{"formula": "Ta3Zr", "sg": "Fm-3m", "case": "on the lattice of TiTa3", "xc": "WC", "density of states within about 0.2 eV of the Fermi level [states/eV per atom]": 1.454, "mean Fermi velocity [10⁵ m/s]": 5.065}
{"formula": "CdPt2Cr", "sg": "P4/mmm", "xc": "DFT-LDA", "volume [Å³/atom]": 14.6}
{"formula": "AlFeSrSe4", "sg": "P4/nbm", "xc": "DFT (r2SCAN)", "net moment [μB/atom]": 0.71}
{"formula": "U2TlSe6", "sg": "Immm", "case": "+3.6% biaxial strain in the (001) plane", "xc": "DFT (r2SCAN)", "density of states within about 0.2 eV of the Fermi level [states/eV per atom]": 0.346, "spin polarisation near the Fermi level [%]": 55.36, "largest spin moment on one atom [μB]": 2.068}
{"formula": "Pb2SnHf3O9", "sg": "Cmmm", "case": "on the lattice of Pb2SnTi3O9", "xc": "WC", "calculated smallest direct gap [eV]": 1.986}
{"formula": "RuLa5Se4", "sg": "I4/m", "xc": "DFT (PBEsol)", "calculated band gap [eV]": 0.00}
{"formula": "HgCd2SeTe2", "sg": "Imm2", "case": "on the lattice of Pb2HgSeTe2", "xc": "r²SCAN+SOC", "remark": "doubtful: a control may not isolate what it is meant to, or may not be quite as described", "density of states within about 0.2 eV of the Fermi level [states/eV per atom]": 0.460}
{"formula": "SrTiO3", "sg": "R3c", "xc": "DFT (r2SCAN)", "volume [Å³/atom]": 12.0, "lab value": "SrTiO3 (Pm-3m): volume 11.91 Å³/atom (diffraction)"}